According to HSE06@PBE, SnNa4O4 (space group P-1) has a calculated minimum direct band gap of 3.675 eV.
At the PET-OMat-S (machine-learned potential) level, NbCrS4 (space group Cmmm) (-1.5% biaxial strain in the (001) plane) shows an energy difference ΔE with respect to the unstrained lattice of 4.559 meV atom⁻¹ and a mean in-plane normal stress in the tension-positive convention of -2.581 GPa.
At the HSE06@PBE level, ordered Mg0.5Zn0.5F2 (space group I4_1/amd) (on the lattice of CdZnF4) shows a calculated minimum direct band gap of 5.764 eV.
When Cr3Si (Pm-3n) is measured, the formation enthalpy is -33.7 kcal/mol (298 K). According to SevenNet-l3i5 (machine-learned potential), Cr3Si (space group Fm-3m) has a formation energy from the elements of -0.27 eV per atom.
At the DFT-PBEsol level, NiSe2 (space group Pa-3) (+1.5% biaxial strain in the (111) plane) shows a calculated energy gap of 0.00 eV.
According to DFT-PBEsol, ZnHgCdS3 (space group Imm2) (on the lattice of CdHgZnSe3) has a ⟨dNN⟩ of 2.550 Å and an average distance from the S site to its 4 nearest neighbors of 2.582 Å.
According to SevenNet-0 (machine-learned potential), CaNi5 (space group P6/mmm) has a volume of 13.6 Å3/atom.
According to rev-vdW-DF2, Ge2C3 (space group R3m) has a density of states within about 0.2 eV of the Fermi energy of 0.127 states/eV per atom.
At the DFT-PBE level, Al8CuRh2Co (space group Cmmm) (-2% biaxial strain in the (100) plane) shows a volume of 15.9 Å3/atom.
In experiments on WCaO4 (I41/a) at ambient pressure, the volume is 13.02 Å³/atom (298 K, diffraction). According to DFT-r2SCAN, scheelite WCaO4 (at 6 GPa) has a volume of 12.2 Å3/atom.
According to RPBE, MgGeN2 (space group P3m1) has a volume of 12.9 Å3/atom.
At the Tersoff (force field) level, Si (space group C2/m) (+3.6% uniaxial strain along [100]) shows a min. optical phonon freq. at Γ (imag. as negative) of 98.66 cm-1.
At the DFT-r2SCAN level, HfTi3VN5 (space group Cm) (-1% biaxial strain in the (100) plane) shows a lattice parameter a of 10.05 Å, a cell parameter along the b axis of 3.006 Å, a lattice parameter c of 7.360 Å, a theoretical density of 7.575 g/cm^3, a ⟨dNN⟩ of 2.071 Å and a smallest first-neighbour distance of hafnium of 2.134 Å.
According to SevenNet-0 (machine-learned potential), Ag5Cd3 (space group Pm) has a bulk modulus B0 of 77 GPa.
According to PBE0, GaSc3O6 (space group R3) (on the lattice of In3GaO6) has a calculated energy gap of 6.23 eV.
In the lab, GaP (F-43m) shows a shear modulus of 56.5 GPa, a Knoop hardness of 9.5 GPa and a longitudinal speed of sound of 6.3 km/s. In the lab, GaP (zincblende, F-43m) shows a Young's modulus of 142.9 GPa (isotropic polycrystal average) and a Poisson's ratio of 0.307. At the PET-MAD-S 1.6 (machine-learned potential) level, GaP (space group R-3m) shows an arithmetic mean of the Voigt and Reuss shear moduli of 50.71 GPa, a VRH-averaged elastic modulus E of 124.8 GPa, a total-energy difference E − E_Pa-3 of -55.41 meV atom⁻¹, a Hill-averaged Poisson ratio of 0.231, a theoretical Vickers hardness (Hv, empirical model) of 7.657 GPa and a longitudinal acoustic velocity (polycrystalline average) of 5.930 km/s.